Computed values

1. K2MnFeC6N6 (space group Fm-3m): PBEsol density of states within about 0.4 eV of the Fermi energy 0.265 states/eV per atom, DOS spin polarization near E_F -91.07 %, largest on-site spin moment 0.800 Bohr magnetons
2. HfTiIn4Al6 (space group I-42m): PBEsol density of states within about 0.4 eV of the Fermi energy 0.493 states/eV per atom
3. Ta6MoW4Co (space group Imm2): r2SCAN density of states within about 0.4 eV of the Fermi energy 0.606 states/eV per atom
4. CrFe6Ni7 (space group P4/mmm), P = 1.5 GPa: PBEsol density of states within about 0.4 eV of the Fermi energy 0.894 states/eV per atom, DOS spin polarization near E_F -14.90 %, largest on-site spin moment 2.457 Bohr magnetons
5. In5GaN5As (space group Cm), biaxially strained by +2% in the (001) plane: HSE06 density of states within about 0.4 eV of the Fermi energy 0.043 states/eV per atom
6. triclinic copper tungstate: optPBE-vdW density of states within about 0.4 eV of the Fermi energy 0.225 states/eV per atom, DOS spin polarization near E_F -29.96 %, largest on-site spin moment 0.609 Bohr magnetons; vs measured: ordered moment = 0.67 μB (for Cu)
7. SrLa3Mg4 (space group P4/mmm): HSE06 density of states within about 0.4 eV of the Fermi energy 0.883 states/eV per atom
8. NpSn3 (space group Pm-3m): PBEsol density of states within about 0.4 eV of the Fermi energy 1.659 states/eV per atom, maximum phonon frequency at Γ (simulation cell) 154.2 cm⁻¹, largest on-site spin moment 3.752 Bohr magnetons; vs measured: ordered moment = 0.3 μB (AuCu3 type, for Np, Mössbauer resonance)
9. FeSeO4 (space group Cmcm): PBEsol (remark: not the ground state) density of states within about 0.4 eV of the Fermi energy 0.431 states/eV per atom, DOS spin polarization near E_F -78.23 %, largest on-site spin moment 1.637 Bohr magnetons
10. Pt7Co (space group I4/mmm), with the lattice vectors of Rh7Co: r2SCAN density of states within about 0.4 eV of the Fermi energy 0.985 states/eV per atom, largest on-site spin moment 2.260 Bohr magnetons
11. HfZr2TiN4 (space group C2): PBEsol density of states within about 0.4 eV of the Fermi energy 0.352 states/eV per atom, ΔE relative to the Pmmm configuration -6.256 meV/atom
12. VW4S6Se4 (space group P3m1): LDA (VWN) density of states within about 0.4 eV of the Fermi energy 0.499 states/eV per atom, largest on-site spin moment 0.001 Bohr magnetons
13. Mg4Hf4Cu3AgCd4 (space group P-43m): PBEsol (remark: doubtful) density of states within about 0.4 eV of the Fermi energy 0.388 states/eV per atom
14. Au4S3 (space group I4_1/amd), with the lattice vectors of Cu4S3: LDA density of states within about 0.4 eV of the Fermi energy 0.396 states/eV per atom
15. Mn5Co6Ge (space group Immm), ε_[001] = +2%, uniaxial: r2SCAN density of states within about 0.4 eV of the Fermi energy 0.673 states/eV per atom, DOS spin polarization near E_F 56.10 %, largest on-site spin moment 3.163 Bohr magnetons, energy relative to the unstrained structure 4.568 meV/atom, uniaxial stress (tension positive) 6.265 GPa
16. nickel monosilicide (space group C2/c): PBEsol density of states within about 0.4 eV of the Fermi energy 0.377 states/eV per atom, ΔE relative to the Pmmn configuration 130.5 meV/atom